First-principles data

r2SCAN gives Va_{Se}⁰ (site 3 of 3) in ordered ZnS0.625Se0.375 in R3m (48-atom cell) a theoretical widest gap near the Fermi level of 1.800 eV and a theoretical gap between filled and empty levels of 1.800 eV.
r2SCAN gives Nb3Ru in Cmcm a lattice constant a of 6.453 Å, a lattice constant b of 9.084 Å, a lattice constant c of 4.558 Å, a density of 9.441 g/cm³, a mean distance to the nearest neighbour of 2.779 Å and a shortest distance between two atoms of 2.778 Å.
LDA predicts that the (010) surface plane of Ca2CdSb2 in Cmc2_1 (8.6 Å film) has an ionization energy of 3.40 eV.
M06 predicts that Al2Se5 in C2/m has a theoretical widest gap near the Fermi level of 2.915 eV and a theoretical gap between filled and empty levels of 2.915 eV.
HSE06 gives Va_{Ta}⁰ (site 2 of 4) in Ta4NbCN4 in P3m1 (40-atom cell, from the pure elements) (remark: doubtful: it includes the strain energy of another functional's geometry) a formation energy of 4.44 eV.
optB86b-vdW predicts that Cd_{Mg} in MgHfNiZn in F-43m (1 in 8) has a density of states within about 0.4 eV of the Fermi level of 0.529 states/eV per atom.
PBEsol gives ScTiIr in Pnma an elastic Debye temperature of 270.4 K.
LDA gives Va_{S}⁰ (site 2 of 4) in ordered Cd0.5Zn0.5S in Cm (32-atom cell) a theoretical widest gap near the Fermi level of 1.773 eV and a theoretical gap between filled and empty levels of 1.773 eV.
HSE06 predicts that Si_{Rh}⁰ in La2RhSi3 in P6/mmm (24-atom cell) has a density of states within about 0.4 eV of the Fermi level of 0.346 states/eV per atom.
SevenNet-0 (machine-learned potential) gives Cr2FeAl in F-43m (remark: without LO-TO splitting) a highest zone-center phonon of 309 cm⁻¹.
r2SCAN gives Va_{Mg}⁰ (next to 12 Mg) in CaMg14Hf in P-6m2 (32-atom cell) a density of states within about 0.4 eV of the Fermi level of 0.528 states/eV per atom.
HSE06 gives B19 WIr a density of states within about 0.2 eV of the Fermi level of 0.494 states/eV per atom and a mean Fermi velocity of 6.997 10⁵ m/s.
r2SCAN predicts that the (10-10) surface of Ti2InN in P63/mmc (10.6 Å film) has a surface energy of 2.29 J/m².
HSEsol gives Sb_{Al} in chalcopyrite CuAlSe2 (1 in 8) a theoretical widest gap near the Fermi level of 1.404 eV and a theoretical gap between filled and empty levels of 1.404 eV. Experimentally, undoped CuAlSe2 (I-42d) has a band gap of 2.74 eV (single crystal, 77 K, photoreflectance A exciton).
HSE06 gives Rh_{Mo} in gamma-MoC in P-6m2 (1 in 18) a density of states within about 0.4 eV of the Fermi level of 0.158 states/eV per atom.
vdW-DF-cx gives the (100) surface plane of WPtNi in I4mm (4.1 Å film) a work function of 4.52 eV.
PBEsol gives Li_{Ga} (site 2 of 2) in Ag12Ga3Sn in P4/mmm (1 in 6) (remark: doubtful: the k-mesh, or the interpolation on it, may be too coarse) a density of states within about 0.4 eV of the Fermi level of 0.333 states/eV per atom.
SevenNet-l3i5 (machine-learned potential) predicts that Va_{Al}⁰ (next to 1 P and 3 Sb) in GaAl4PSb4 in Cm (30-atom cell, from the pure elements) has a formation energy of 1.80 eV.
PBEsol predicts that a (110)-cut slab of Co2Pt2NiAl (about 8 Å thick, with Cu for the outermost Al) has a density of states within about 0.2 eV of the Fermi level of 1.254 states/eV per atom, a spin polarisation near the Fermi level of -50.27 % and a largest spin moment on one atom of 2.013 μB.
PBEsol gives Li2Ta2Se3S in P3m1 a theoretical widest gap near the Fermi level of 0.619 eV and a theoretical gap between filled and empty levels of 0.619 eV.
optPBE-vdW predicts that Au_{Pt} in NbPt2 in Immm (1 in 18) has a substitution energy of 0.85 eV.
PBEsol predicts that a neutral O interstitial in Fe4PtNi3 in Pmma (32-atom cell, from the pure elements) has a formation energy of 0.48 eV.
HSE06 predicts that a neutral Rh vacancy in MgRh3Zn2O8 in R-3m (28-atom cell, from the pure elements) (remark: doubtful: it includes the strain energy of another functional's geometry) has a formation energy of 5.63 eV.
r2SCAN gives Va_{Ti}⁰ (12-fold site) in Ti5Co in P6_3/mmc (36-atom cell) (remark: doubtful: the average over energy may be far from the value at the Fermi level itself, and can even change the other way) a density of states within about 0.4 eV of the Fermi level of 1.132 states/eV per atom.
LDA gives InP a shear modulus (Hill average) of 34.04 GPa, a Young's modulus (Hill average) of 88.07 GPa, an elastic constant C11 of 100.8 GPa, an elastic constant C12 of 56.30 GPa, an elastic constant C44 of 45.24 GPa and a Poisson's ratio (Hill average) of 0.294. As measured, it has a shear modulus of 34.3 GPa (isotropic average of measured elastic constants), a Young's modulus of 89 GPa, a C11 of 102.2 GPa (zinc blende, 300 K), a C12 of 57.6 GPa (single crystal, 298 K), a C44 of 46 GPa (cubic ZnS structure) and a Poisson's ratio of 0.36.
PBEsol gives the (11-20) surface plane of Hg4ZnSe2Te3 in R3m (8.9 Å film) an ionization energy of 5.10 eV.
HSE06 predicts that the (110) surface of Cd2SSe in I-42d (8.4 Å film) has a surface energy of 0.35 J/m².
r2SCAN gives HfZrCu6 in Pmm2 a lattice constant a of 4.409 Å, a lattice constant b of 5.641 Å and a lattice constant c of 4.514 Å.
r2SCAN gives the (100) surface plane of NbW2Mo4 in Fmmm (6.3 Å film) a surface energy of 3.62 J/m².
LDA predicts that the (001) surface plane of Mg2GaAl2 in P2/m (13.8 Å film) has a density of states within about 0.2 eV of the Fermi level of 0.542 states/eV per atom.
r2SCAN gives Au_{Zn} (site 2 of 3) in La2Zn4Al3Si in C222 (1 in 12) a density of states within about 0.4 eV of the Fermi level of 0.281 states/eV per atom.
PET-OMAD-S (machine-learned potential) gives CdZn2S3 in R3m a volume of 21.0 Å³ per atom.